First-principles data

PBEsol gives P-site Se in Ga₃PAs₂ in Imm2, no. 44 (1/5 substitution) (remark: doubtful) a substitution energy E_sub of 0.6 eV.
PBEsol gives RuCo₆(1 0 0) in C2/m, no. 12 (7.8 Å thick film) an average DOS within approximately ±0.2 eV of the Fermi level of 1.502 states/eV per atom, a spin polarization near E_F of -36.45 % and a maximum spin magnetic moment on a single atom of 1.743 Bohr magnetons.
HSE06 predicts that In₃PAs₂(1 0 0) in Imm2, no. 44 (6.4 Å thick film) has a calculated band gap of 1.1 eV. Experimentally, bulk In3PAs2 (alloy, F-43m) has a band gap of 0.7 eV (0 K, transmission edge and photoluminescence).
rev-vdW-DF2 predicts that a freestanding sheet of PbSe in Cmcm, no. 63 (2L) has an ionisation energy of 4.6 eV.
GLLB-SC gives a freestanding sheet of ordered Hf₀.₅Zr₀.₅SSe in P2/m, no. 10 (2L) a hole conductivity effective mass (directional harmonic mean) of 0.229 m₀.
non-SCC DFTB (tight binding) gives alpha-quartz SiO2 in P3121 a volume of 12 Å3/atom. In the lab, it shows a volume of 12.58 Å³/atom (298 K, diffraction).
MACE-MPA-0+D3(BJ) (machine-learned potential) gives a neutral O interstitial in Ge5SiN8 in F-43m (28-atom cell, from the pure elements) a ΔE_f of 1.8 eV.
PBE predicts that B1 ZrN(1 1 0) (4.8 Å thick film) has an E_vac − E_F of 3.1 eV. As measured, ZrN (Fm-3m) has a work function of 3.9 eV.
r2SCAN gives ordered Mg₀.₅Hg₀.₅S₀.₇₅Se₀.₂₅(112̄0) in R3m, no. 160 (10.5 Å thick film) an avg. NN distance r_NN of 2.455 Å, a film thickness t from the outermost nuclear positions of 8.801 Å and a minimum nearest-neighbour distance of 2.381 Å.
rigid-ion Morse (force field) predicts that Li₄SiO₄ in Cmcm, no. 63 has a K_0 of 120 GPa.
LDA gives GeSb₂Se₄ in R3m, no. 160 (remark: doubtful: the gap is so narrow that the bands may be inverted) a hole conductivity effective mass (directional harmonic mean) of 0.143 m₀.
PBEsol predicts that Nb-site Ta in NbSF₂ in P4/mmm, no. 123 (with 25% tantalum) has an average DOS within approximately ±0.4 eV of the Fermi level of 0.457 states/eV per atom.